Calculated properties

[HSE] BiSbS3 (C2), biaxial ε_∥ = +1.2%, (100) plane: calculated E_g = 1.95 eV
[SevenNet-l3i5 (machine-learned potential)] hcp Fe (P63/mmc): isotropic shear modulus μ (Hill approximation) = 90.07 GPa, polycrystalline Young's modulus (Hill) = 218.1 GPa, structural energy difference ΔE relative to the bcc phase = 1.43 meV per atom [observed: Fe (ferrite (bcc), Im-3m): Young's modulus 211 GPa (293 K, dynamic technique); Fe (α, Im-3m): shear modulus 80 GPa (298 K)]
[PW91] Sc3AlN4 (Cmmm): calculated E_g = 0.22 eV
[PET-OMAD-S (machine-learned potential)] Zn2HgSeTe2 (I-4m2): lowest q = 0 optical phonon frequency ν_opt (minus sign if imaginary) = 29.53 1/cm
[LDA] anti-CdCl2-type Cs2O (R-3m), biaxial ε_∥ = -1.2%, (0001) plane: atomic volume = 30.2 A^3/atom [observed: unstrained Cs2O (R-3m): volume 33.10 Å³/atom (diffraction)]
[r²SCAN] Li7TaO6 (R3): orientationally averaged effective hole mass (harmonic average) = 1.207 mₑ
[r²SCAN] InGaAlN3 (P3m1): calculated E_g (direct) = 1.222 eV
[GGA-PBE] 10H-ZnS (P63mc), uniaxial [0001] strain of -1.2%: atomic volume = 20.0 A^3/atom [observed: unstrained ZnS (10-layer polytype, P63mc): volume 19.76 Å³/atom (diffraction)]
[MACE-MPA-0 (machine-learned potential)] ScSbO3 (R-3) (remark: doubtful: it relaxed to a cell whose proportions differ from the given one's by over 8%; without LO-TO splitting): maximum zone-center phonon frequency (no LO-TO splitting) = 701 1/cm
[PET-OMat-S+D3(BJ) (machine-learned potential)] K2TeO3 (P-3), biaxial ε_∥ = -3%, (0001) plane: atomic volume = 19.3 A^3/atom [observed: unstrained K2TeO3 (P-3): volume 20.11 Å³/atom (diffraction)]
[GGA-PBE] Ga5AlPAs5 (P3m1), uniaxial [1-100] strain of +1%: a = 4.048 angstrom, c = 19.86 angstrom, D_calc = 4.633 g/cm^3, avg. NN distance r_NN = 2.461 angstrom, shortest As–neighbor distance in the first coordination shell = 2.471 angstrom, longest As bond length in the first coordination shell = 2.500 angstrom
[PBEsol+U] LiFePO4 (I-4), ferromagnetic configuration (remark: doubtful: the cell isn't fully relaxed): maximum site-projected spin moment = 3.354 μ_B [observed: LiFePO4 (olivine, orthorhombic, Pnma): ordered moment 4.09 μB (for Fe, quoted from earlier work)]
[SevenNet-l3i5 (machine-learned potential)] Pt2Pd2GeSi3 (Pm): formation energy = -0.58 eV/atom
[GGA-PBE] GaAlNAs (P3m1): formation energy = -0.29 eV/atom
[WC] WCrB8 (C2/m), +2.4% biaxial strain parallel to (010), zero out-of-plane strain: electronic DOS in a window of about ±0.2 eV centered on the Fermi energy = 0.110 states/eV per atom
[GGA-PBEsol] MgGaAlO4 (Imma), -2.4% uniaxial strain along [100], other dimensions held (remark: doubtful): orientationally averaged effective hole mass (harmonic average) = 1.579 mₑ
[optB88-vdW] LiCuClBr (P3m1): atomic volume = 22.1 A^3/atom
[PBEsol+D3(BJ)] In3Al2GaSe6, 2D sheet, +0.75% equibiaxial in-plane strain: calculated E_g = 1.76 eV
[HSE] SnGeSe2, sheet, +4.8% biaxial strain in its plane: calculated E_g (direct) = 1.956 eV
[optB86b-vdW] ordered MoSe1.25Te0.75 (P3m1) (remark: doubtful: the gap is so narrow that the bands may be inverted): orientationally averaged effective hole mass (harmonic average) = 1.278 mₑ
[GFN1-xTB (tight binding)] Ti2CN (P4/mmm), under 4 GPa pressure: lowest q = 0 optical phonon frequency ν_opt (minus sign if imaginary) = 230.7 1/cm
[GGA-PBE] CuNi7 (Fm-3m): electronic DOS in a window of about ±0.2 eV centered on the Fermi energy = 1.435 states/eV per atom, spin polarisation in the vicinity of the Fermi level = -76.17 %, maximum site-projected spin moment = 0.655 μ_B
[r²SCAN] MoNb2N3 (C2/m): electronic DOS in a window of about ±0.4 eV centered on the Fermi energy = 0.377 states/eV per atom
[LDA] InCl, 2D sheet: electron effective mass m* = 0.33 mₑ